Formula	Symmetry	System	Theory	Remark	Result	observed
GeSi₅	#5	neutral Ge antisite on the Si site (site 1 of 6), periodic cell with 48 atoms	r²SCAN0	-	calculated widest gap near the Fermi level 1.873 eV; calculated gap between filled and empty levels 1.873 eV	-
stannite-type Cu₂CdSnS₄	-	substitutional Bi impurity at the Cu site, site fraction 1/8	r²SCAN+SOC	-	calculated widest gap near the Fermi level 0.373 eV; calculated gap between filled and empty levels 0.373 eV	undoped Cu2CdSnS4 (I-42m): band gap 1.45 eV
Sb₆SSe₃Te₅	#1	neutral Te self-interstitial, periodic cell with 30 atoms	r²SCAN+D3(BJ)	-	calculated widest gap near the Fermi level 0.457 eV; calculated gap between filled and empty levels 0.457 eV	-
Rb₂NaInI₄	#10	substitutional Te impurity at the I site (next to 2 In, 1 Na and 3 Rb), site fraction 1/16	DFT-HSE06	-	calculated widest gap near the Fermi level 2.242 eV; calculated gap between filled and empty levels 0.488 eV; net spin moment of the cell 1 μB; largest spin moment on one atom 0.280 μB	-
BaAg₂GeSeTe₃	#1	substitutional Cl impurity at the Te site (site 3 of 3), site fraction 1/12	DFT-HSE06	doubtful	calculated widest gap near the Fermi level 0.714 eV	-
Ba₃Sn₂O₇	#10	-	DFT-HSE06	-	calculated widest gap near the Fermi level 3.473 eV; calculated gap between filled and empty levels 3.473 eV	-
SrZnC₂O₆	#148	-	DFT-HSE06	-	calculated widest gap near the Fermi level 6.049 eV; calculated gap between filled and empty levels 6.049 eV	-
Ge5Si2	Cm	-	N12	-	calculated widest gap near the Fermi level 0.470 eV; calculated gap between filled and empty levels 0.470 eV	-
Y₃Sc₄InN₈	#160	-	SCAN+rVV10	-	calculated widest gap near the Fermi level 0.656 eV; calculated gap between filled and empty levels 0.656 eV	-
Si₆CGe₅	#5	substitutional Sn impurity at the Si site (site 2 of 3), site fraction 1/24	DFT-HSE06	doubtful: the cell isn't fully relaxed	calculated widest gap near the Fermi level 0.718 eV; calculated gap between filled and empty levels 0.718 eV	-
Ag₂CuPS₄	#82	-	B3LYP	-	calculated widest gap near the Fermi level 2.698 eV; calculated gap between filled and empty levels 2.698 eV	-
VSe	#63	substitutional Mo impurity at the vanadium site, site fraction 1/16	HSE12	doubtful	calculated widest gap near the Fermi level 1.829 eV	-
Cu2InAlO4	C2/m	-	DFT-r2SCAN	-	calculated widest gap near the Fermi level 1.241 eV; calculated gap between filled and empty levels 1.241 eV	-
Mg₆ZrO₈	#225	-	DD-r²SCANH	-	calculated widest gap near the Fermi level 8.117 eV; calculated gap between filled and empty levels 8.117 eV	-
Cd₃ZnS₃Se	#38	neutral Cd self-interstitial, periodic cell with 32 atoms	r²SCAN+SOC	-	calculated widest gap near the Fermi level 0.523 eV; calculated gap between filled and empty levels 0.523 eV	-
KZn₂BO₃Br₂	#155	substitutional As impurity at the O site, site fraction 1/12	DFT-HSE06	-	calculated widest gap near the Fermi level 1.873 eV; calculated gap between filled and empty levels 1.824 eV; net spin moment of the cell 1 μB; largest spin moment on one atom 0.252 μB	undoped KZn2BO3Br2 (R32): optical gap 6.01 eV (UV absorption edge)